| Crystal | Symmetry | Functional | Cell volume per atom [A^3/atom] | measured |
|---|---|---|---|---|
| Pa3Sb | Pm-3m | r²SCAN | 24.2 | - |
| YTaGe | P4/nmm | GGA-PBEsol | 20.5 | - |
| Y5Hg4Tl | P4/mmm | r²SCAN | 25.8 | - |
| Cu2HgSnSe2S2 | C2 | r²SCAN | 22.9 | - |
| Sr3Mg7Ga4 | C2/m | r²SCAN | 25.1 | - |
| SrAu3Ga4 | P4/mmm | r²SCAN | 20.6 | - |
| Ca5Zn3 | I4/mcm | r²SCAN | 29.4 | - |
| Ga2BiSb | I-42d | r2SCAN+rVV10 | 29.9 | - |
| LaPdSn3 | Cmmm | r²SCAN | 26.0 | - |
| Cu2ZnSiTeS3 | Pmn21 | r²SCAN | 19.8 | - |
| Hf3WN6 | Cmc21 | r²SCAN | 12.2 | - |
| L12 FeNi3 | - | r²SCAN | 10.8 | volume = 11.14 Å³/atom (diffraction) |
| Ag2CuSbSe4 | I-4 | r2SCAN+rVV10 | 25.4 | - |
| Co3Ga | P63/mmc | r²SCAN | 11.4 | - |
| Y5Ga3 | P63/mcm | r²SCAN | 26.5 | Y5Ga3 (P4/ncc): volume = 25.85 Å³/atom (diffraction) |
| Mg14ZnBi | P-6m2 | r²SCAN | 22.3 | - |
| smithsonite (ZnCO3) | R-3c | r²SCAN | 9.3 | volume = 9.39 Å³/atom (diffraction) |
| Sc3InS6 | I41/amd | r²SCAN | 23.0 | - |
| K3DyV2O8 | P-3m1 | r²SCAN | 16.3 | volume = 16.38 Å³/atom (293 K, diffraction) |
| BaMgTe2O7 | Ama2 | HSE | 14.2 | volume = 14.04 Å³/atom (296 K, diffraction) |
| RbAlP | C2/m | r2SCAN+rVV10 | 25.4 | - |
| Ta4CoC2 | P63/mmc | r²SCAN | 13.6 | - |
| Ce5Si3 | P63/mcm | r²SCAN | 27.4 | - |
| Y5Ir4Ge10 | P4/mbm | r²SCAN | 19.1 | - |
| ordered Hf0.25Zr0.75C | Pm-3m | r²SCAN | 12.9 | - |
| HfZrO | P21/c | r²SCAN | 15.6 | - |
| PbBi2Nb2O9 | Cmc21 | r²SCAN | 14.1 | volume = 13.79 Å³/atom (diffraction) |
| Na2Mn3O7 | P-1 | r2SCAN+U | 11.4 | volume = 11.43 Å³/atom (diffraction) |
| CrTiN2 | R-3m | r²SCAN | 9.2 | - |
| YCrGeO5 | Pbam | r2SCAN+U | 11.0 | - |
| SrCu2As2 | I4/mmm | r²SCAN | 19.0 | - |
| Zr2NiP | P21/m | r²SCAN | 16.7 | - |